Within PET-MAD-S 1.6 (machine-learned potential), Cd3SbAs (#67) (remark: without LO-TO splitting) is found to have a highest optical phonon frequency at Γ of 178 cm⁻¹. Within EAM (force field), Fe3Pt2Ni3 (#99) (remark: without LO-TO splitting) is found to have a highest optical phonon frequency at Γ of 280 cm⁻¹. Within DFT (LDA), TiC (#225) (in the VC lattice) (remark: without LO-TO splitting) is found to have a highest optical phonon frequency at Γ of 678 cm⁻¹. Nb3Ti2Si3 (P63/mcm) was studied in PET-OMAD-S (machine-learned potential) (remark: without LO-TO splitting), where its highest optical phonon frequency at Γ equals 418 cm⁻¹. PdPt3 (#221) was studied in EAM (force field) (remark: without LO-TO splitting), where its highest optical phonon frequency at Γ equals 182 cm⁻¹. Within MACE-MPA-0 (machine-learned potential), LuNbS4 (#119) (remark: without LO-TO splitting) is found to have a highest optical phonon frequency at Γ of 332 cm⁻¹. Within DFT-PBEsol, Au3Zn (#221) (remark: without LO-TO splitting) is found to have a highest optical phonon frequency at Γ of 153 cm⁻¹. rutile (TiO2) ((001) biaxial strain, ε = +1%) was studied in DFT-PBEsol (remark: without LO-TO splitting), where its highest optical phonon frequency at Γ equals 777 cm⁻¹. In experiments on unstrained TiO2 (rutile, P42/mnm), the highest zone-centre phonon is 826 cm⁻¹ (Raman). B6P (#166) (at 3 GPa) was studied in DFT (r2SCAN) (remark: without LO-TO splitting), where its highest optical phonon frequency at Γ equals 1083 cm⁻¹. BC2As (#25) ((100) biaxial strain, ε = +2%) was studied in PET-MAD-S 1.6 (machine-learned potential) (remark: without LO-TO splitting), where its highest optical phonon frequency at Γ equals 978 cm⁻¹. InS (C2/m) (on the lattice of InSe) was studied in PBE+D3(BJ) (remark: without LO-TO splitting), where its highest optical phonon frequency at Γ equals 270 cm⁻¹. In the lab, unstrained InS (Pnnm) shows a highest zone-centre phonon of 317.6 cm⁻¹ (single crystal, 300 K, Raman scattering). Within DFT-PBE, SrMgH4 (Cmc21) (at 6 GPa) (remark: without LO-TO splitting) is found to have a highest optical phonon frequency at Γ of 1550 cm⁻¹. Within PET-OMat-S (machine-learned potential), HfMnZn (#40) (remark: without LO-TO splitting) is found to have a highest optical phonon frequency at Γ of 319 cm⁻¹. AuCNS (#186) was studied in PET-MAD-S 1.6 (machine-learned potential) (remark: without LO-TO splitting), where its highest optical phonon frequency at Γ equals 2124 cm⁻¹. Within PBE+D3(BJ), HfTe2 (P-3m1) (remark: without LO-TO splitting) is found to have a highest optical phonon frequency at Γ of 185 cm⁻¹. Within PET-OMat-S (machine-learned potential), Ca2ScMnBi4 (#115) (remark: without LO-TO splitting) is found to have a highest optical phonon frequency at Γ of 209 cm⁻¹.